DFT results

We ran rVV10 on C8H6Te2 (No. 14) and found that its shear modulus (Hill average) is 5.62 GPa, its Young's modulus (Hill average) is 14.71 GPa and its Poisson's ratio (Hill average) is 0.309.
When L12 Fe3Ge (+1% biaxial strain in the (001) plane) is calculated with DFT (r2SCAN), the density of states within about 0.2 eV of the Fermi level is 0.394 states/eV per atom, the mean Fermi velocity is 5.302 10⁵ m/s, the spin polarisation near the Fermi level is 5.79 %, the largest spin moment on one atom is 2.725 μB, the energy relative to the unstrained cell is 1.245 meV/atom and the mean in-plane stress, positive in tension is 1.623 GPa. When unstrained Fe3Ge (Pm-3m) is measured, the ordered moment is 2.2 μB (for Fe, magnetization and Mossbauer spectroscopy).
We ran hybrid DFT (HSE06) on NaLaZr2O6 (R3) (-2.25% uniaxial strain along [1-100], other dimensions held) and found that its calculated smallest direct gap is 5.701 eV, its energy relative to the unstrained cell is 6.446 meV/atom and its uniaxial stress, positive in tension is -6.448 GPa.
When Co2Pt2Ni3 (No. 166) (-2.4% uniaxial strain along [1-100]) is calculated with PET-OMat-S (machine-learned potential), the energy relative to the unstrained cell is 6.552 meV/atom and the uniaxial stress, positive in tension is -7.006 GPa.
We ran hybrid DFT (HSE06) on TiVIr6 (No. 187) (at 5 GPa) and found that its calculated band gap is 0.0 eV.
We ran DFT (r2SCAN) on NbW2Al5 (No. 123) and found that its density of states within about 0.2 eV of the Fermi level is 0.652 states/eV per atom.
We ran PBE0-1/3 on Ca2BiGaS5 (No. 36) (at 6 GPa) and found that its calculated smallest direct gap is 3.944 eV.
When In2B4PSb5 (No. 156) (-0.75% biaxial strain in the (0001) plane) is calculated with r²SCAN+rVV10, the lattice constant a is 3.457 Å, the lattice constant c is 25.11 Å, the density is 5.833 g/cm³, the mean distance to the nearest neighbour is 2.301 Å, the shortest distance from B to its first shell of neighbours is 2.076 Å and the longest distance from B to its first shell of neighbours is 2.330 Å.
We ran HSE06+D3(BJ) on ordered HfS1.5Te0.5 (No. 12) (+2% uniaxial strain along [010], other dimensions held) and found that its calculated smallest direct gap is 0.913 eV.
We ran DFT-PBEsol on ordered Hf0.5Zr0.5Ni4As2 (No. 65) (-1% biaxial strain in the (100) plane) and found that its density of states within about 0.4 eV of the Fermi level is 0.706 states/eV per atom, its energy relative to the unstrained cell is 2.694 meV/atom and its mean in-plane stress, positive in tension is -3.246 GPa.
When SnTe (No. 221) (at 8 GPa) is calculated with HSEsol, the density of states within about 0.2 eV of the Fermi level is 0.539 states/eV per atom and the mean Fermi velocity is 10.90 10⁵ m/s.
We ran MACE-MPA-0 (machine-learned potential) on CoTi2S4 (C2/m) and found that its volume is 16 Å³/atom.
We ran v2-sregTM on Rh7Ni2 (No. 162) and found that its density of states within about 0.2 eV of the Fermi level is 1.475 states/eV per atom, its spin polarisation near the Fermi level is 6.60 % and its largest spin moment on one atom is 0.687 μB.
When ordered Si0.5Sn0.5 (No. 186) is calculated with DFT (r2SCAN), the volume is 27 Å³/atom.
We ran optB88-vdW on ZrPtS4 (No. 10) (-1% uniaxial strain along [001]) and found that its hole mass (harmonic mean over directions) is 0.632 m_e.
We ran PBE0 on InSc4N5 (I4/m) and found that its calculated smallest direct gap is 3.225 eV.
When Sc8AsP5S2 (No. 71) is calculated with DFT (r2SCAN), the volume is 19 Å³/atom.
When Na2AgTl3S6 (No. 12) (+2.25% biaxial strain in the (001) plane, other dimensions held) is calculated with PET-MAD-S 1.6 (machine-learned potential), the energy relative to the unstrained cell is 8.760 meV/atom and the mean in-plane stress, positive in tension is 2.703 GPa.
We ran DFT-PBEsol on U2Co3Si (No. 194) and found that its lattice constant a is 5.037 Å, its lattice constant c is 7.436 Å, its density is 13.84 g/cm³, its mean distance to the nearest neighbour is 2.461 Å, its shortest distance from Co to its first shell of neighbours is 2.362 Å and its longest distance from Co to its first shell of neighbours is 2.848 Å. When it is measured, a = 5.139, c = 7.585 Å (MgZn2 type).
We ran revM11 on ordered BeZnS0.5Te1.5 (No. 160) and found that its calculated smallest direct gap is 6.839 eV.
We ran PET-OMat-S (machine-learned potential) on Ni4Cu5Sn3 (No. 156) (+0.5% biaxial strain in the (11-20) plane) and found that its volume is 14 Å³/atom.
We ran r²SCANh on IBr3 (No. 2) and found that its calculated band gap is 2.1 eV.
We ran MACE-MPA-0+D3(BJ) (machine-learned potential) on ordered Al0.25Ga0.75Te0.75Se0.25 (No. 8) and found that its volume is 28 Å³/atom.
We ran DD-RSH-CAM on HCl (No. 107) (at 1.5 GPa) and found that its calculated band gap is 8.7 eV.
We ran HSEsol on CsCl-type YSb (Pm-3m) and found that its calculated band gap is 0.0 eV.
We ran hybrid DFT (HSE06) on Hf3Zr2NbN6 (P3m1) and found that its density of states within about 0.4 eV of the Fermi level is 0.222 states/eV per atom.
We ran hybrid DFT (HSE06) on Sr2SbI (R-3m) and found that its elastic constant C13 is 13.65 GPa, its elastic constant C33 is 31.74 GPa, its elastic constant C44 is 12.32 GPa, its Poisson's ratio (Hill average) is 0.255, its longitudinal speed of sound in a polycrystal is 3.061 km/s and its transverse speed of sound in a polycrystal is 1.756 km/s.
When Rb2AgCuTe2 (No. 187) is calculated with DFT-PBEsol, the calculated band gap is 0.3 eV.
When Ca2Co3Zn (No. 166) (on the lattice of Ca2Rh3Zn) is calculated with DFT (LDA), the density of states within about 0.2 eV of the Fermi level is 1.141 states/eV per atom, the spin polarisation near the Fermi level is -69.63 % and the largest spin moment on one atom is 1.161 μB.
We ran DFT (r2SCAN) on Ga6AlAs6Sb (No. 160) (+3% biaxial strain in the (11-20) plane) and found that its energy relative to the unstrained cell is 18.61 meV/atom and its mean in-plane stress, positive in tension is 4.117 GPa.
When Cr4Zn2CAs (No. 164) is calculated with TM, the net magnetic moment is 0.2 μB/atom.
We ran hybrid DFT (HSE06) on BaMn2Al2 (No. 139) and found that its calculated band gap is 0.0 eV.